Computed values

At the PBE+D3 level, LiSrAl3P4 in P-43m, cubic shows a ΔH_f of -0.65 eV/atom.
According to DFT-PBEsol, P substituting for Si (site 10 of 11) in GeSi15 in Amm2 (1 in 30) has a lattice parameter a of 3.858 Å, a lattice constant b of 7.714 Å, a c of 21.63 Å, an average bond length at the dopant site (4 nearest neighbors) of 2.344 Å and a relative change in mean atomic volume of -0.847 %.
According to EAM (force field), a (111)-oriented surface of bcc iron (d_slab = 4.0 Å) has a γ_surf of 2.65 J/m2. In the lab, Fe (Im-3m) shows a mean surface energy of 1.95 J/m².
At the SevenNet-0 (machine-learned potential) level, In6SbAs4P in Cm, monoclinic shows a V/N of 30.1 Å^3/atom.
At the PET-MAD-S 1.6 (machine-learned potential) level, AgPS3 in C2/m shows a V/N of 22.1 Å^3/atom. Measurements on it find a volume of 21.13 Å³/atom (diffraction).
At the DFT-PBE level, a (110)-oriented surface of orthorhombic tridymite (silica) in C222_1, orthorhombic (d_slab = 13.2 Å) shows an E_vac − E_VBM of 6.54 eV. Measurements on SiO2 (amorphous) find an ionisation energy of 9.4 eV.
At the DFT-PBE level, a (010)-oriented surface of SnGe2C3 in Imm2, orthorhombic (H-terminated 10.0 Å slab) shows an electron affinity of 2.34 eV.
At the r2SCAN+rVV10 level, a 2D form of PbSb2Te4 in R-3m, rhombohedral (number of layers: 1) shows an average nearest-neighbor distance of 3.084 Å, a thickness between the outermost atoms of 11.22 Å and a lattice parameter a of 4.346 Å.